DFT results

YHfZr2N in P4/mmm; DFT-HSE06; calculated electronic band gap 0.0 eV
monoclinic BiSbTe$_{3}$ in P2$_{1}$/m, No. 11; DFT-PBEsol; calculated electronic band gap 0.5 eV
orthorhombic Cs$_{2}$Ag$_{2}$HfS$_{4}$ in C222, No. 21; DD-RSH-CAM+SOC; calculated electronic band gap 3.9 eV
antiperovskite Mg$_{3}$NBi; sX-LDA; calculated electronic band gap 0.8 eV
monoclinic HgCN$_{2}$ in P2$_{1}$/c, No. 14, (010) in-plane biaxial strain of -1.5%; CAM-B3LYP; calculated electronic band gap 6.2 eV
orthorhombic RbAuS$_{2}$ in Pmmm, No. 47, lattice parameters set to KAuS$_{2}$ values; DFT-HSE06; calculated electronic band gap 1.3 eV
tetragonal Zn$_{2}$SSe in P$\bar{4}$m2, No. 115; DFT-HSE06; calculated electronic band gap 2.7 eV
tetragonal MgZnO$_{2}$ in P4/mmm, No. 123, under uniaxial strain of -0.5% in the [110] direction; r²SCANh; calculated electronic band gap 3.3 eV [lab value: Mg0.5Zn0.5O (alloy): band gap = 4.5 eV (film, metastable solid solution)]
trigonal KNaCu$_{2}$Se$_{2}$ in P$\bar{3}$m1, No. 164, -3% (0001) biaxial strain, out-of-plane dimension fixed; DFT-HSE06; calculated electronic band gap 1.3 eV
orthorhombic SiSn in Pmm2, No. 25; HISS; calculated electronic band gap 1.1 eV
cubic CaAlF$_{6}$ in Fm$\bar{3}$m, No. 225; vdW-DF-cx; calculated electronic band gap 0.0 eV
monoclinic MgZnCd$_{2}$Te$_{4}$ in Cm, No. 8, +3% (010) biaxial strain, out-of-plane dimension fixed; GW (G₀W₀@r²SCAN); calculated electronic band gap 1.9 eV
orthorhombic Sr$_{5}$Se$_{4}$Te in Immm, No. 71; r²SCAN0; calculated electronic band gap 3.7 eV
tetragonal HfPd$_{2}$Si$_{2}$ in I4/mmm, No. 139; DFT (LDA); calculated electronic band gap 0.0 eV
zinc-blende CdTe in F$\bar{4}$3m, No. 216, under 3 GPa pressure; DFT-HSE06; calculated electronic band gap 1.8 eV [lab value: CdTe (F-43m) at ambient pressure: band gap = 1.45 eV (298 K)]
tetragonal La$_{2}$AlCd in P4/mmm, No. 123, lattice parameters set to La$_{2}$InCd values; DFT-HSE06; calculated electronic band gap 0.0 eV
tetragonal PtS in P4$_{2}$/m, No. 84, under uniaxial strain of -1.5% in the [110] direction; TPSSh; calculated electronic band gap 0.9 eV [lab value: PtS (tetragonal, B17, P42/mmc): band gap = 0.64 eV (polycrystal, thermal gap, p-type)]
RuPdSi in F-43m; DFT (LDA); calculated electronic band gap 0.0 eV
CdInPS in R3m, +2.4% uniaxial strain along [0001], other dimensions held; DFT-r2SCAN; calculated electronic band gap 1.0 eV
orthorhombic Mg$_{2}$ZnO$_{3}$ in Immm, No. 71; DFT-PBEsol; calculated electronic band gap 1.3 eV
orthorhombic Sc$_{4}$Se$_{3}$O$_{4}$ in Amm2, No. 38; PBEsol0 (remark: doubtful: the k-mesh, or the interpolation on it, may be too coarse); calculated electronic band gap 2.2 eV
tetragonal AuAgPb$_{4}$ in P4/mmm, No. 123; optPBE-vdW; calculated electronic band gap 0.0 eV
rock-salt InN in Fm-3m, -1.6% biaxial strain in the (110) plane; rSCAN; calculated electronic band gap 0.6 eV [lab value: unstrained InN (P63mc): band gap = 0.7 eV (photoluminescence)]
hexagonal V$_{4}$GaSiC$_{2}$ in P$\bar{6}$m2, No. 187; r²SCAN+SOC; calculated electronic band gap 0.0 eV